r2SCAN gives N3Na (C2/m) a total energy with respect to the R-3m structure of -1.73 meV/atom.
r2SCAN predicts that L21 Ni2SnTi has a unit-cell edge length a of 6.070 Å, a mass per unit volume of 8.431 g/cm³ and an average nearest-neighbor distance ⟨d_NN⟩ of 2.629 Å. Measurements on it find a = 6.089 Å (diffraction) and a density of 8.35 g/cm³ (AlCu2Mn type, powder, X-ray density).